Calculated properties

K4Nb2S11 in Pca21
functional: LDA
lattice constant a: 12.823 Å
lattice constant b: 7.256 Å
lattice constant c: 17.330 Å
expt.: a = 13.107, b = 7.471, c = 17.966 Å (293 K, diffraction, on the paper's own axes)

β-brass (CuZn) in Pm-3m
functional: r2SCAN+D4
lattice constant a: 2.906 Å
expt.: a = 2.94 Å (β', B2, phase below 450 °C)